{"formula": "β-tridymite SiO2", "sg": "P63/mmc", "case": "-0.8% uniaxial strain along [0001]", "xc": "PBEsol", "remark": "without LO-TO splitting", "highest Γ-point phonon frequency [cm-1]": 1263, "lab value": "unstrained SiO2 (rutile (stishovite), P42/mnm): highest zone-centre phonon 967 cm⁻¹ (Raman scattering)"}
{"formula": "trigonal Al₂InN₃", "sg": "P3m1, No. 156", "xc": "PBE", "remark": "without LO-TO splitting", "highest Γ-point phonon frequency [cm-1]": 763}
{"formula": "hexagonal Ba₂RbPCl₂", "sg": "P6̄m2, No. 187", "case": "using the CsBa₂PCl₂ cell parameters", "xc": "PBE", "remark": "without LO-TO splitting", "highest Γ-point phonon frequency [cm-1]": 235}
{"formula": "Hf2ZrS2Se4", "case": "sheet, +0.75% uniaxial strain in its plane, at right angles to a shortest lattice vector", "xc": "PBEsol", "remark": "without LO-TO splitting", "highest Γ-point phonon frequency [cm-1]": 301}
{"formula": "ε-FeSi", "case": "under uniaxial strain of +1.6% in the [111] direction", "xc": "SevenNet-0 (machine-learned potential)", "remark": "without LO-TO splitting", "highest Γ-point phonon frequency [cm-1]": 399, "lab value": "unstrained FeSi (cubic B20, P213): highest zone-centre phonon 454 cm⁻¹ (single crystal, 4 K, far-infrared reflectivity)"}
{"formula": "rhombohedral AgLaO₂", "sg": "R3̄m, No. 166", "xc": "PBEsol", "remark": "without LO-TO splitting", "highest Γ-point phonon frequency [cm-1]": 580}
{"formula": "anatase-type SnO₂", "case": "(001) plane strained biaxially by +1.2%", "xc": "PBEsol", "remark": "without LO-TO splitting", "highest Γ-point phonon frequency [cm-1]": 693, "lab value": "unstrained SnO2 (rutile (cassiterite), P42/mnm): highest zone-centre phonon 773 cm⁻¹ (Raman)"}
{"formula": "NaCl-type SnSe", "xc": "LDA", "remark": "without LO-TO splitting", "highest Γ-point phonon frequency [cm-1]": 50}
{"formula": "trigonal SnMg₄SiO₈", "sg": "P3m1, No. 156", "case": "using the Mg₄GeSiO₈ cell parameters", "xc": "PBEsol", "remark": "without LO-TO splitting", "highest Γ-point phonon frequency [cm-1]": 951}
{"formula": "MgCdTe2", "sg": "P3m1", "xc": "PBEsol", "remark": "without LO-TO splitting", "highest Γ-point phonon frequency [cm-1]": 272}
{"formula": "trigonal Ta₂Co₃Si₄", "sg": "P3̄m1, No. 164", "xc": "MACE-MPA-0 (machine-learned potential)", "remark": "without LO-TO splitting", "highest Γ-point phonon frequency [cm-1]": 341}
{"formula": "tetragonal In₂PAs", "sg": "P4̄m2, No. 115", "case": "(001) plane strained biaxially by +1.5%", "xc": "PET-OMat-S (machine-learned potential)", "remark": "without LO-TO splitting", "highest Γ-point phonon frequency [cm-1]": 274}
{"formula": "cubic perovskite NbAgO₃", "xc": "PET-OMat-S (machine-learned potential)", "remark": "without LO-TO splitting", "highest Γ-point phonon frequency [cm-1]": 472}
{"formula": "SMoO6", "sg": "P4212", "xc": "MACE-MPA-0 (machine-learned potential)", "remark": "without LO-TO splitting", "highest Γ-point phonon frequency [cm-1]": 1200}
{"formula": "tetragonal In₅P₄As", "sg": "I4̄, No. 82", "xc": "GFN1-xTB (tight binding)", "remark": "without LO-TO splitting", "highest Γ-point phonon frequency [cm-1]": 348}
{"formula": "Sc2SeTe2", "sg": "R-3m", "xc": "rev-vdW-DF2", "remark": "without LO-TO splitting", "highest Γ-point phonon frequency [cm-1]": 256}
{"formula": "tetragonal TiZrBa₂O₆", "sg": "P4/mmm, No. 123", "xc": "SevenNet-0 (machine-learned potential)", "remark": "without LO-TO splitting", "highest Γ-point phonon frequency [cm-1]": 672}
{"formula": "rock-salt ScN", "sg": "Fm-3m", "xc": "revPBE", "remark": "without LO-TO splitting", "highest Γ-point phonon frequency [cm-1]": 276, "lab value": "ScN (Fm-3m): highest zone-centre phonon 340.7 cm⁻¹ (film, spectroscopic ellipsometry)"}
{"formula": "trigonal CrWS₂Se₂", "sg": "P3m1, No. 156", "case": "(0001) plane strained biaxially by -3%", "xc": "PBE+D3(BJ)", "remark": "without LO-TO splitting", "highest Γ-point phonon frequency [cm-1]": 480}
{"formula": "monoclinic Sc₂YN₃", "sg": "C2/m, No. 12", "case": "(001) plane strained biaxially by +0.5%", "xc": "PBE", "remark": "without LO-TO splitting", "highest Γ-point phonon frequency [cm-1]": 594}
{"formula": "orthorhombic ZnCd₂MgSe₄", "sg": "Amm2, No. 38", "xc": "PET-OMAD-S+D3(BJ) (machine-learned potential)", "remark": "without LO-TO splitting", "highest Γ-point phonon frequency [cm-1]": 308}
{"formula": "rhombohedral AlScO₃", "sg": "R3c, No. 161", "xc": "PBE", "remark": "without LO-TO splitting", "highest Γ-point phonon frequency [cm-1]": 680}
{"formula": "PdNiZn2", "sg": "Pmmm", "case": "+2.4% shear strain between [100] and [001]", "xc": "PBE", "remark": "without LO-TO splitting", "highest Γ-point phonon frequency [cm-1]": 221}
{"formula": "rhombohedral V₃MnLi₂O₈", "sg": "R3m, No. 160", "xc": "SevenNet-0 (machine-learned potential)", "remark": "without LO-TO splitting", "highest Γ-point phonon frequency [cm-1]": 614}